First-principles data

At the PBE0@PBE level, GaAl3O6 (R3) (-3% [0001] uniaxial strain, lateral dimensions fixed) shows a calculated band gap of 7.19 eV. In experiments on GaAl3O6 (alloy, R-3c), the band gap is 7.88 eV (film, XPS energy-loss onset).
According to PBE, Ga4AlP5 (I-4) has a calculated band gap of 1.67 eV.
At the HSEsol level, YPtBi (F-43m) shows a calculated band gap of 0.00 eV.
According to HSE06, Pb2HfTiO6 (P4mm) (remark: doubtful: the k-points may have missed a band edge, or a crossing of bands) has a calculated band gap of 3.75 eV.
At the PBEsol level, a 2D form of Ga2SeS (biaxial strain ε∥ = +1%) shows a calculated band gap of 1.75 eV.
According to HSE06@PBE, YInGa2O6 (R3) ((10-10) biaxial strain, ε∥ = +3%, ε⊥ = 0) has a calculated band gap of 3.17 eV.
According to PW91, In4PAs3 (Pmm2) (-1.2% biaxial strain parallel to (001)) has a calculated band gap of 0.00 eV.
According to PBEsol, MoCrO6 (Amm2) (+0.75% biaxial strain parallel to (001)) has a calculated band gap of 1.31 eV.